Crystal; Symmetry; Case; Method; Remark; Result; lab value
LuSc2TaO7; C2221; -; PBE0; -; computed band gap 5.69 eV; -
ordered Si0.5Ge0.5; Pmma; (0 0 1) surface plane, H-passivated thin film, t = 5.5 Å; HSEsol; -; electron affinity 3.08 eV; -
NbWSi4; C2/m; -; PET-MAD-S 1.6 (machine-learned potential); -; "shear modulus (Hill average) 159.1 GPa; Young's modulus (Hill average) 366.4 GPa; Poisson's ratio (Hill average) 0.152; longitudinal speed of sound in a polycrystal 7.070 km/s; transverse speed of sound in a polycrystal 4.531 km/s; elastic Debye temperature 616.4 K"; -
RbAuI3; C2/m; (1 0 0) surface plane, 5.9-Å-thick slab; r²SCAN; -; computed smallest direct gap 1.015 eV; -
wurtzite magnesium telluride; P6_3mc; (10-10) surface plane, 16.0-Å-thick slab; r²SCAN+D3(BJ); -; electron affinity 3.13 eV; -
W2S3Se; -; sheet; GGA-PBEsol; doubtful; ionization energy 5.35 eV; -
ZnS (zinc sulfide); -; (10-10)-oriented film, roughly 13 angstroms thick; GGA-PBEsol; -; computed band gap 2.09 eV; -
α-quartz germanium dioxide; P3_121; In-on-Ge substitution (In_{Ge}), site fraction 1/9; DFT-LDA; -; "net spin moment of the cell 1 μB; largest spin moment on one atom 0.258 μB"; -
GeSi2O6; C2; Ga substituting for Ge, 1 in 4; DFT-LDA; -; "net spin moment of the cell 0.999 μB; largest spin moment on one atom 0.092 μB"; -
CSi7; P3m1; (11-20) surface plane, 9.1-Å-thick slab; GGA-PBE; doubtful: it includes the strain energy of another functional's geometry; surface energy 0.70 J/m²; -
LuNi2B2C (lutetium nickel borocarbide); I4/mmm; (1 0 0) surface plane, 6.9-Å-thick slab; AM05; -; work function 3.98 eV; -
GaSe; P-6m2; sheet, 2 layers; PBE+D3(BJ); -; ionization energy 5.46 eV; GaSe (P-6m2): ionisation energy = 5.4 eV (ultraviolet photoemission in ultrahigh vacuum)
PbSnI6; R3; 2D form, N = 2 layers; PBE+D3(BJ); -; electron affinity 5.33 eV; -
ordered GaTe0.25Se0.25S0.5; P3m1; -; r²SCAN+D4; -; formation energy -0.63 eV per atom; -
BaCaZr2O6; I-42m; -; DFT-LDA; doubtful: it includes the strain energy of another functional's geometry; formation energy -3.73 eV per atom; -
Zr2TiSnO8; I-4m2; -; GGA-PBE; -; highest zone-centre vibration of the computed cell 846.1 cm⁻¹; -
Sc3AlN4; I4/mmm; C substituting for N (next to 1 Al and 5 Sc), 1 in 16; MACE-MPA-0+D3(BJ) (machine-learned potential); -; substitution energy 3.64 eV; -
PtGe2 (platinum digermanide); Pnnm; (1 0 0) surface plane, 14.4-Å-thick slab; rSCAN; -; density of states within about 0.2 eV of the Fermi level 0.411 states/eV per atom; -
TaWCN; Pmm2; -; PET-OMAD-S (machine-learned potential); -; "shear modulus (Hill average) 221.1 GPa; Young's modulus (Hill average) 546.1 GPa; Poisson's ratio (Hill average) 0.235"; -
wolframite-type zinc tungstate; -; (0 0 1) surface plane, 10.0-Å-thick slab; LAK; -; electron affinity 4.50 eV; -
Mg5Zn2Se7; Immm; -; r²SCAN; -; formation energy -1.18 eV per atom; -
ordered MgTe0.5S0.5; P4/mmm; -; GGA-PBEsol; -; volume 21.8 Å³ per atom; -
TiAg; P4/nmm; (1 1 0) surface plane, 8.0-Å-thick slab; DFT-LDA; -; density of states within about 0.2 eV of the Fermi level 1.143 states/eV per atom; -
CSi5; P-6m2; -; AM05; -; density of states within about 0.4 eV of the Fermi level 0.145 states/eV per atom; -